Calculations on 3C-AlN with DFT (PBEsol) (remark: without LO-TO splitting) yield a top zone-centre optical mode of 652 cm⁻¹. Measurements on AlN (F-43m) find a highest zone-centre phonon of 646 cm⁻¹ (film, infrared spectroscopic ellipsometry).
With DFT (PBEsol), we obtain for AuCu3-type YPt3 ((001) plane strained biaxially by +1%) (remark: without LO-TO splitting) a top zone-centre optical mode of 202 cm⁻¹.